| Formula | Space group | System | lab value | Method | Remark | Result |
|---|---|---|---|---|---|---|
| Y₂Si₃Al₃ | Pmmm, No. 47 | lattice fixed to that of Y₂Ga₃Al₃ | - | LDA | - | density of electronic states g(E) within roughly 0.2 eV on either side of the Fermi level 0.456 states/eV per atom |
| ZnTlAlSe₂STe | P1, No. 1 | - | - | rVV10 | - | harmonic average of the effective mass of holes over crystal directions 0.247 m0 |
| LaZrTaO6 | P-31c | - | - | PBEsol | - | softest optical mode frequency at q = 0 (negative if unstable) 70.06 cm⁻¹; one-third of the trace of the high-frequency dielectric tensor 4.582; directionally averaged long-wavelength refractive index 2.140; double refraction (n_e − n_o) -0.194 |
| alpha-tin | Fd3̄m, No. 227 | +1% (110) biaxial strain | unstrained Sn (Fd-3m): volume = 34.19 Å³/atom (diffraction) | PBEsol+D3(BJ) | - | atomic volume 34 Å3/atom |
| Ti₃Co | P6₃/mmc, No. 194 | - | - | r²SCAN | - | E_form 0.0 eV atom⁻¹ |
| Zn₅S₂Te₃ | I4̄m2, No. 119 | - | - | PET-OMAD-S (machine-learned potential) | - | B_0 57 GPa |
| Bi₃SbIn₄O₁₂ | Pm, No. 6 | - | - | PBEsol | doubtful | harmonic average of the effective mass of holes over crystal directions 2.801 m0 |
| half-Heusler ZrRhBi | - | +2% (001) biaxial strain | - | HSE06 | - | calculated smallest direct gap 1.391 eV |